SnS in I4/m, (100) surface, 11.1 Å film; r2SCAN meta-GGA; ionization potential 5.37 eV [measured: SnS (orthorhombic (GeS-type, Pnma)): ionisation energy = 4.87 eV ((100) face, XPS secondary cut-off)]
rhombohedral MgCd2Sn2Se5 (11-20) surface in R3m, no. 160, 8.1 Å slab; HSE06 hybrid DFT; ionization potential 5.22 eV
TiMoS4 in Cm, sheet, 2 layers; HSE06+D3(BJ) (remark: doubtful: this k-mesh is coarse for a metal); ionization potential 6.46 eV
K2TiBr4I2 in C2/m, (001) surface, 12.5 Å film; HSE06 hybrid DFT; ionization potential 6.69 eV
monoclinic CrTe2I in C2/m, no. 12, atomically thin sheet, 2-layer; DFT-LDA; ionization potential 5.25 eV
monoclinic Ga2AlBAs4 (010) surface in Cm, no. 8, 3.8 Å slab; HISS; ionization potential 6.12 eV
In3Ga3Se4Te2 in Cm, sheet, 2 layers; DFT-LDA (remark: doubtful); ionization potential 5.31 eV
LaH2Cl, neutral H vacancy (6-fold site) in a sheet, 72-atom cell; vdW-DF2; ionization potential 4.96 eV